GdOH (space group R-3m), +3% biaxial strain in the (0001) plane; HSE06; magnetic moment: 2.3 μB per atom
Ag2Co3Ti2 (space group R3m); r2SCAN; formation energy: 0.2 eV per atom
MoTiAs2 (space group Pmc2_1); PET-OMat-S (machine-learned potential); volume: 17 Å³ per atom
AuAg3Se2 (space group R32); PBEsol; density of states within about 0.2 eV of the Fermi level: 0.065 states/eV per atom
MnCu2AgSe4 (space group Ama2); r2SCAN; density of states within about 0.4 eV of the Fermi level: 0.679 states/eV per atom; spin polarisation near the Fermi level: 25.64 %; largest spin moment on one atom: 3.801 μB; energy relative to the I-42m order: 12.71 meV/atom
PtFe15 (space group Pm-3m), +1% uniaxial strain along [001]; PBEsol; density of states within about 0.4 eV of the Fermi level: 0.902 states/eV per atom; spin polarisation near the Fermi level: 16.20 %; largest spin moment on one atom: 2.370 μB; energy relative to the unstrained cell: 0.520 meV/atom; uniaxial stress, positive in tension: 1.638 GPa
AgZn2S4 (space group Fd-3m); SevenNet-0 (machine-learned potential); shear modulus (Hill average): 5.24 GPa; Young's modulus (Hill average): 15.31 GPa; elastic constant C11: 69.75 GPa; elastic constant C12: 60.43 GPa; elastic constant C44: 5.68 GPa; Poisson's ratio (Hill average): 0.460
Zn2CuBa (space group R-3m); rSCAN; computed band gap: 0.0 eV
Co2Ge (space group Pnma), spins ferromagnetic; PBEsol; magnetic moment: 0.3 μB per atom
ferroelectric LiNbO3 (space group R3c), +2.25% shear strain between [0001] and [11-20]; LDA; computed band gap: 3.5 eV; vs observed: unstrained LiNbO3 (R3c): band gap = 3.76 eV (powder, diffuse reflectance)
MgInFeCl6 (space group P312); MACE-MPA-0 (machine-learned potential); shear modulus (Hill average): 10.38 GPa; Young's modulus (Hill average): 21.62 GPa; elastic constant C11: 32.98 GPa; elastic constant C12: 8.50 GPa; elastic constant C13: -2.41 GPa; elastic constant C33: 11.56 GPa
CsCrTeO6 (space group P312), at 5 GPa; HSE06 (remark: doubtful); hole mass (harmonic mean over directions): 1.841 m_e